Computed values

## tetragonal TaNb4MoSn2 (P-4m2)
r²SCAN+rVV10 results
volume: 18.1 Å³/atom

## WReB (Fmmm)
r2SCAN results
density: 17.78 g/cm³
cohesive energy: 7.48 eV/atom
states at Fermi level: 0.56 per eV per atom

## olivine-type lithium zinc iodide
r²SCAN+rVV10 results
net magnetic moment: 0.00 μB/atom

## CaCo3V4O12 (R-3)
r²SCAN+U results
density: 5.11 g/cm³
energy above competing phases: 58 meV/atom

## monoclinic TiMoBr2Cl4 (C2)
r²SCAN+U+rVV10 results
largest atomic moment: 2.16 μB
lead of parallel spins over the best other order: -13 meV per magnetic atom

## hexagonal LuV2B6 (P6/mmm)
r2SCAN results
shear modulus: 242.1 GPa
Young's modulus: 549 GPa

## tetragonal VMnSi4 (P4/mmm)
PBE results
volume: 12.2 Å³/atom

## tetragonal MnPd2Zn (P4/mmm)
r2SCAN results
density: 9.66 g/cm³
energy above competing phases: -3 meV/atom
cohesive energy: 3.80 eV/atom
states at Fermi level: 0.16 per eV per atom

## Sc4Ir7As6 (Im-3m)
r2SCAN results
computed band gap: 0.00 eV

## NaTh2O3F3 (P3)
HSE06 results
computed band gap: 5.97 eV

## Cr3AlC (Pm-3m)
r2SCAN results
bulk modulus: 160 GPa

## cubic PtSi2 (Pa-3)
PBE results
volume: 17.2 Å³/atom

## hexagonal KSrAs (P63/mmc)
optB86b-vdW results
net magnetic moment: 0.00 μB/atom

## Ag2PbO2 (C2/c)
r2SCAN results
formation energy: -0.63 eV/atom

## rhombohedral LiSb(BO3)2 (R-3)
r2SCAN results
computed band gap: 4.58 eV

## cubic Sr2MnZrO6 (Fm-3m)
r²SCAN+U results
net magnetic moment: 0.00 μB/atom

## orthorhombic MnO2 (manganese dioxide) (Pbcn)
r²SCAN+U+rVV10 results
density: 5.32 g/cm³
energy above competing phases: 16 meV/atom
experiment: MnO2 (pyrolusite, P42/mnm): density 5.026 g/cm³ (specific gravity)

## hexagonal K4CrSe2Cl3 (P63/mmc)
r²SCAN+rVV10 results
computed least direct gap: 1.49 eV

## trigonal AlSi3C4H (P-3m1)
r2SCAN results
net magnetic moment: 0.00 μB/atom

## rhombohedral CdUO4 (cadmium uranate) (R-3m)
r2SCAN results
density: 9.12 g/cm³
energy above competing phases: 17 meV/atom
cohesive energy: 5.62 eV/atom

## monoclinic Na2MgSnS4 (P2/m)
r2SCAN results
volume: 20.3 Å³/atom

## tetragonal Ta2Ni4P (P42/mnm)
r2SCAN results
net magnetic moment: 0.00 μB/atom

## rhombohedral TlTaF6 (R-3m)
HSE06 results
computed least direct gap: 6.32 eV

## hexagonal Zr2TaB6 (P6/mmm)
r2SCAN results
formation energy: -0.94 eV/atom

## β-FeSe (P4/nmm)
r²SCAN+rVV10 results
volume: 21.0 Å³/atom
experiment: volume 19.65 Å³/atom (293 K, diffraction)

## orthorhombic MnF3 (manganese(III) fluoride) (C2221), start: HSE06
spin-polarised G0W0@HSE06 results
margin from the conduction edge up to the lowest empty d level by G0W0 from HSE06: 0.00 eV

## monoclinic Sc(OH)2Br (C2/m)
r²SCAN+rVV10 results
formation energy: -2.07 eV/atom

## Tb2Rh2CuBe (C2/m)
r2SCAN results
formation energy: -0.60 eV/atom

## Mn3Ga (Pm-3m)
r2SCAN results
shear modulus: 49 GPa
Young's modulus: 119 GPa

## orthorhombic AgAuSe (Fddd)
r²SCAN+rVV10 results
net magnetic moment: 0.00 μB/atom

## SrCaSi (Pnma), gap: HSE06, wavelength: 589, thickness: 500
r²SCAN with independent particles and HSE06's gap, where absorption reaches 1 per μm results
photon energy at which absorption reaches 1 per μm: 0.90 eV

## tetragonal LaAu2Ge2 (I4/mmm)
r2SCAN results
density: 10.75 g/cm³
cohesive energy: 4.35 eV/atom
states at Fermi level: 0.27 per eV per atom